DFT results

Cs2RbHoF6 (P21/c) by DFT-r2SCAN => V/N 22.1 Å3/atom
RbLuZnTe2S (Cmcm) by r2SCAN+rVV10 => V/N 29.3 Å3/atom
C10H10Cl2Cr2N2O6 (P21/c) by r2SCAN+rVV10 => V/N 11.2 Å3/atom
V$_3$WFe$_2$ (Cmmm, #65) by DFT-r2SCAN => V/N 13.3 Å3/atom
Rb$_3$NdY$_2$S$_6$ (C2/m, #12) by r2SCAN+rVV10 => V/N 27.7 Å3/atom
Ca5Sn2As6 (Pbam) by r2SCAN+rVV10 => V/N 25.4 Å3/atom
NaCa$_2$MoF$_8$ (Cmmm, #65) by r2SCAN+U => V/N 15.0 Å3/atom
NaLaCo$_4$P$_4$ (P4/mmm, #123) by DFT-r2SCAN => V/N 14.7 Å3/atom
Sr$_2$CrTiO$_6$ (C2/m, #12) by r2SCAN+U => V/N 11.5 Å3/atom
HoMg$_2$Cu$_9$ (P6$_3$/mmc, #194) by DFT-r2SCAN => V/N 14.2 Å3/atom
Sr$_2$NpVO$_6$ (P2$_1$/c, #14) by DFT-r2SCAN => V/N 13.5 Å3/atom
BaNi2Ir (R3m) by DFT-r2SCAN => V/N 21.1 Å3/atom
CuSn2SeS3 (R-3m) by DFT-r2SCAN => V/N 22.1 Å3/atom
Na2LiInP2 (Ibam) by DFT-r2SCAN => V/N 21.2 Å3/atom
Sc$_3$Pd$_2$Si$_3$ (Cmcm, #63) by DFT-r2SCAN => V/N 17.0 Å3/atom
CaLaMgGa (F$\bar{4}$3m, #216) by DFT-r2SCAN => V/N 27.8 Å3/atom
YSc$_2$Ga$_2$ (P4/mbm, #127) by DFT-r2SCAN => V/N 22.0 Å3/atom
YAu5Al2 (Immm) by DFT-r2SCAN => V/N 19.1 Å3/atom
Fe(BC4N4)2·2H2O (I-42d) by r2SCAN+rVV10 => V/N 13.5 Å3/atom
V$_5$Ge$_2$B (I4/mcm, #140) by DFT-r2SCAN => V/N 12.4 Å3/atom
CsKLiH$_3$ (P2$_1$/m, #11) by DFT-r2SCAN => V/N 23.6 Å3/atom
PuOs$_2$Si$_2$ (I4/mmm, #139) by DFT-r2SCAN => V/N 17.0 Å3/atom
CaCr2B6 (Immm) by DFT-r2SCAN => V/N 9.3 Å3/atom
LaCeZn$_2$As$_2$O$_2$ (P4mm, #99) by DFT-r2SCAN => V/N 18.7 Å3/atom
Zn$_5$Ga$_2$Al$_{12}$ (Immm, #71) by DFT-r2SCAN => V/N 16.3 Å3/atom
Hf$_2$CCl$_2$ (P$\bar{3}$m1, #164) by r2SCAN+rVV10 => V/N 17.7 Å3/atom
Sn(CH$_3$)$_2$(SCN)$_2$ (Pmmn, #59) by r2SCAN+rVV10 => V/N 13.5 Å3/atom; vs expt.: volume = 13.92 Å³/atom (174 K, diffraction)
Tl$_2$Pb$_3$PaSe$_6$ (C2/m, #12) by r2SCAN+rVV10 => V/N 29.9 Å3/atom
ordered Zr$_{0.5}$Ti$_{1.5}$CS (P3m1, #156) by DFT-r2SCAN => V/N 13.2 Å3/atom
Ba$_7$Sr$_8$ (P4$_2$/mnm, #136) by DFT-r2SCAN => V/N 62.0 Å3/atom
KMnSe$_2$ (P$\bar{1}$, #2) by r2SCAN+rVV10 => V/N 28.6 Å3/atom
TaCoAs (P$\bar{6}$2m, #189) by DFT-r2SCAN => V/N 13.8 Å3/atom